DFT results

Calculations on Mo2 Nb1 O10 Ti1 [P4mm, No. 99] with PET-OMat-S (machine-learned potential) yield a bulk modulus of 61 GPa.
With DFT-PBEsol, we obtain for zinc-blende gallium monophosphide [F-43m, No. 216] a bulk modulus of 85 GPa. As measured, GaP (F-43m) has a bulk modulus of 88.7 GPa.
With MACE-MPA-0 (machine-learned potential), we obtain for As2 Mg3 O2 Sr2 [I4/mmm, No. 139] a bulk modulus of 68 GPa.
Calculations on β-moly disilicide [P6222, No. 180] with WC yield a bulk modulus of 213 GPa. Measurements on MoSi2 (tetragonal, I4/mmm) find a bulk modulus of 188.7 GPa (298 K, about 95% dense, 5.966 g/cc).
Calculations on As2 Ga3 N1 [I-4m2, No. 119] with PET-OMat-S (machine-learned potential) yield a bulk modulus of 78 GPa.
With DFT-PBEsol, we obtain for TiN (titanium(III) nitride) [Fm-3m, No. 225] (cell parameters taken from HfN) a bulk modulus of 119 GPa. Experiment gives unstrained TiN (rock-salt, Fm-3m) a bulk modulus of 318 GPa.
Calculations on ZnSiN2 (zinc silicon nitride) [R3m, No. 160] with PBE+D3(BJ) yield a bulk modulus of 176 GPa.
Calculations on RbSnBr3 [Pm-3m] with DFT-PBE yield a bulk modulus of 20 GPa.
Calculations on cubic zirconium(IV) oxide [Fm-3m, No. 225] with vdW-DF-cx yield a bulk modulus of 256 GPa. Measurements on ZrO2 (cubic, Fm-3m) find a bulk modulus of 239 GPa (film, nanostructure, nanocrystalline, 5-10 nm grains, stabilizer-free, derived from indentation, nanoindentation).
Calculations on TiSi5N8 [I-4] with GFN1-xTB (tight binding) yield a bulk modulus of 200 GPa.
With DFT-PBE, we obtain for Cr2FeRuN [P4/mmm] a bulk modulus of 296 GPa.
Calculations on Ga4 In1 N6 Sc1 [Cm, No. 8] with GFN1-xTB (tight binding) yield a bulk modulus of 99 GPa.
Calculations on Al2 Co1 [Cmmm, No. 65] with SevenNet-0 (machine-learned potential) (remark: doubtful: it relaxed to a cell whose proportions differ from the given one's by over 8%) yield a bulk modulus of 145 GPa.
Calculations on face-centered cubic nickel with MEAM (force field) yield a bulk modulus of 188 GPa. Experiment gives it a bulk modulus of 177.3 GPa (fcc).
Calculations on Te (tellurium) [P4/mmm, No. 123] with PET-OMAD-S (machine-learned potential) yield a bulk modulus of 50 GPa. As measured, Te (P3121) has a bulk modulus of 23 GPa (298 K).
Calculations on Ge3 Hf3 N8 [P-6, No. 174] with PET-OMat-S (machine-learned potential) yield a bulk modulus of 140 GPa.
Calculations on CdSe (cadmium(II) selenide) [P63/mmc, No. 194] with PET-MAD-S 1.6 (machine-learned potential) yield a bulk modulus of 52 GPa. Experiment gives CdSe (P63mc) a bulk modulus of 53 GPa.
Calculations on B20 nickel monosilicide with DFT-PBE yield a bulk modulus of 180 GPa. In experiments on NiSi (P213), the bulk modulus is 161 GPa (powder, diamond anvil cell XRD at room temperature).
Calculations on Ga1 N2 Y1 [P3m1, No. 156] with DFT-PBE yield a bulk modulus of 118 GPa.
Calculations on Al1 Ga1 In1 N3 [P3m1, No. 156] with DFT-PBE yield a bulk modulus of 155 GPa.
With SevenNet-l3i5 (machine-learned potential), we obtain for pyrochlore Lu2Mn2O7 a bulk modulus of 188 GPa.
Calculations on NbAs (niobium monoarsenide) [P-6m2, No. 187] with DFT (r2SCAN) yield a bulk modulus of 168 GPa. When NbAs (tetragonal, I41md) is measured, the bulk modulus is 180 GPa (high-pressure XRD).
Calculations on Co1 Cu1 [P4/nmm, No. 129] with PET-OMat-S (machine-learned potential) yield a bulk modulus of 162 GPa.
Calculations on dhcp aluminium [P63/mmc, No. 194] with PBEsol+D3(BJ) yield a bulk modulus of 90 GPa. In experiments on Al (fcc, Fm-3m), the bulk modulus is 77 GPa.
Calculations on Cd1 Hg1 S2 [Cm, No. 8] with Stillinger-Weber (force field) yield a bulk modulus of 65 GPa.
Calculations on Co8 Mg3 Pd1 [P-4m2, No. 115] with EAM (force field) yield a bulk modulus of 143 GPa.
With EAM (force field), we obtain for Co3 Fe4 Ni1 [Im-3m, No. 229] a bulk modulus of 172 GPa.
With DFT-PBE, we obtain for Al6PAs3Sb2 [P3m1] a bulk modulus of 61 GPa.
Calculations on BaCaNb2O6 [P4/mmm] with DFT-PBEsol yield a bulk modulus of 189 GPa.
With r²SCAN+rVV10, we obtain for Mo1 Se4 W1 [P-6m2, No. 187] a bulk modulus of 51 GPa.
With MACE-MPA-0+D3(BJ) (machine-learned potential), we obtain for CdBe4STe4 [Imm2] a bulk modulus of 64 GPa.
Calculations on Ca1 O6 Pb1 Ti2 [Pmm2, No. 25] with DFT-PBE yield a bulk modulus of 72 GPa.